Simulation summary

Experimentally, Ba3In2O6 (I4/mmm) has a volume of 17.29 Å³/atom (diffraction). At the MACE-MPA-0 (machine-learned potential) level, Ba₃In₂O₆ (I4/mmm) shows a volume of 18 Å³ per atom.
According to DFT-r2SCAN, Ti₂WAl₅ (Pmm2) has a volume of 16 Å³ per atom.
At the DFT-r2SCAN level, ordered Zr₁.₅Ti₀.₅N (Amm2) shows a volume of 15 Å³ per atom.
When unstrained CaSiO3 (C2/c) is measured, the volume is 13.27 Å³/atom (diffraction). At the PET-MAD-S 1.6+D3(BJ) (machine-learned potential) level, two-layer pseudowollastonite (CaSiO₃) (uniaxially strained by +2.4% along [001]) shows a volume of 13 Å³ per atom.
At the DFT-HSE06 level, CuRh3Al4 (Pmmm) shows a volume of 13 Å³ per atom.
Measurements on MgSiO3 (Pbca) find a volume of 10.43 Å³/atom (diffraction). According to DFT-HSE06, MgSiO₃ (R32) has a volume of 9 Å³ per atom.
In experiments on Bi2Te2S (R-3m), the volume is 32.29 Å³/atom (diffraction). According to DFT (LDA), tetradymite (Bi₂Te₂S) has a volume of 30 Å³ per atom.
According to PET-OMat-S (machine-learned potential), ScAlN2 (P4/mmm) (at 4.5 GPa) has a volume of 10 Å³ per atom.
According to DFT-PBEsol, CaMoSe₄ (I4₁/a) has a volume of 26 Å³ per atom.
At the DFT-PBEsol level, CoAl₅ (P4/mmm) shows a volume of 15 Å³ per atom.
According to optB88-vdW, Mg₂YSi₂ (P4/mmm) has a volume of 20 Å³ per atom.
At the DFT-r2SCAN level, NbNi₂In (P4/mmm) shows a volume of 15 Å³ per atom.